Calculated properties

In the lab, WSe2 (P63/mmc) shows a volume of 20.26 Å³/atom (diffraction). When 2H-WSe2 (P63/mmc) is calculated with PBE+D3(BJ), the average volume per atom is 19.9 Å^3/atom.
When Mg2SnSiN4 (Aem2) is calculated with HSE (remark: doubtful: it includes the strain energy of another functional's geometry), the energy per atom referenced to the I-4 atomic arrangement is 45.74 meV per atom.
Measurements on CsO (Immm) at ambient pressure find a volume of 26.11 Å³/atom (diffraction). When CsO (cesium peroxide) (Immm, #71) (at 2 GPa) is calculated with LDA, the average volume per atom is 22.4 Å^3/atom.
We ran PBE+D3(BJ) on bulk Janus 3R-MoSSe and found that its average volume per atom is 18.3 Å^3/atom.